Computed values

[r2SCAN-L] TaW2 in P63/mmc: E_f = 0.09 eV atom⁻¹
[r2SCAN meta-GGA] PdAu6In2 in C2/m, monoclinic: E_f = -0.20 eV atom⁻¹
[DFT (PBEsol)] Cd2SiF8 in C2/m, monoclinic: E_f = -2.60 eV atom⁻¹
[r2SCAN+SOC] Mg3Ru in I4/mmm, tetragonal (remark: doubtful: it includes the strain energy of another functional's geometry): E_f = 0.04 eV atom⁻¹
[DFT (PBEsol)] SnS in I4/m, tetragonal: E_f = -0.39 eV atom⁻¹; vs measured: SnS (Pnma): formation enthalpy = -110 kJ/mol (298 K, thermochemical tables)
[r2SCAN meta-GGA] Ti5In6 in Immm: E_f = -0.18 eV atom⁻¹
[DFT (PBEsol)] PtNi3Ge4 in Pm, monoclinic: E_f = -0.41 eV atom⁻¹
[TM] KNaPH in P3m1 (remark: doubtful: it includes the strain energy of another functional's geometry): E_f = -0.35 eV atom⁻¹
[LAK] BeAg2SiTe2Se2 in C2, monoclinic: E_f = -0.32 eV atom⁻¹
[HSE06 hybrid DFT] Cs2SnBr4I2 in I4/mmm: E_f = -1.31 eV atom⁻¹
[DFT-LDA] Ti6CSb2 in Fm-3m, cubic (remark: doubtful: it includes the strain energy of another functional's geometry): E_f = -0.55 eV atom⁻¹
[DFT-LDA] ScIrAl2 in Cmcm, orthorhombic (remark: doubtful: it includes the strain energy of another functional's geometry): E_f = -0.84 eV atom⁻¹
[DFT (PBEsol)] In3GaPAs3 in P3m1, trigonal: E_f = -0.20 eV atom⁻¹
[PET-OMat-S (machine-learned potential)] Au3AgCu2 in P4/mmm, tetragonal: E_f = -0.07 eV atom⁻¹
[r2SCAN meta-GGA] Au6InSb in P-6m2, hexagonal (remark: doubtful: it relaxed to a cell whose proportions differ from the given one's by over 8%): E_f = -0.01 eV atom⁻¹
[r2SCAN meta-GGA] Ta4Pt4SiGe3 in Cm, monoclinic: E_f = -0.42 eV atom⁻¹
[HSE06 hybrid DFT] VRh3 in P63/mmc, hexagonal (remark: doubtful: it includes the strain energy of another functional's geometry): E_f = -0.49 eV atom⁻¹
[vdW-DF-C09] VMn3Te8 in R-3m, rhombohedral (remark: doubtful: it includes the strain energy of another functional's geometry): E_f = -0.14 eV atom⁻¹
[DFT-LDA] MgHgZn4Te6 in Cm, monoclinic (remark: doubtful: it includes the strain energy of another functional's geometry): E_f = -0.40 eV atom⁻¹
[DFT (PBEsol)] CrTiZrN3 in I4mm: E_f = -1.40 eV atom⁻¹
[DFT (PBEsol)] MgScIr2Ga2 in P-3m1, trigonal: E_f = -0.62 eV atom⁻¹
[rev-vdW-DF2] LaHg2 in P6/mmm, hexagonal (remark: doubtful: it includes the strain energy of another functional's geometry): E_f = -0.52 eV atom⁻¹
[SCAN+rVV10] Ti12Ir2CuNi in Fm-3, cubic (remark: doubtful: it includes the strain energy of another functional's geometry): E_f = -0.44 eV atom⁻¹
[DFT (PBEsol)] V4AuAsN2 in P-6m2, hexagonal: E_f = -0.82 eV atom⁻¹
[HSE06 hybrid DFT] Ag2AlGaTe4 in P21, monoclinic: E_f = -0.40 eV atom⁻¹
[GAM] Sr4Cu4Si3Ge5 in Cm, monoclinic (remark: doubtful: it includes the strain energy of another functional's geometry): E_f = -0.06 eV atom⁻¹
[BLYP] Ca2Pd2Bi in C2/c, monoclinic (remark: doubtful: it includes the strain energy of another functional's geometry): E_f = -0.78 eV atom⁻¹
[r2SCAN meta-GGA] WNiGe in Pnma, orthorhombic: E_f = -0.01 eV atom⁻¹
[r2SCAN+D3(BJ)-ATM] Ba2Ti13O22 in Cmce, orthorhombic: E_f = -3.27 eV atom⁻¹
[r2SCAN+SOC] Pd8Ga2Ge in Immm, orthorhombic (remark: doubtful: it includes the strain energy of another functional's geometry): E_f = -0.47 eV atom⁻¹
[r2SCAN+rVV10] Ge4Te3Se in Pm-3m, cubic: E_f = -0.03 eV atom⁻¹
[MS1] MnNi3Se4 in P-43m, cubic (remark: doubtful: it includes the strain energy of another functional's geometry): E_f = -0.26 eV atom⁻¹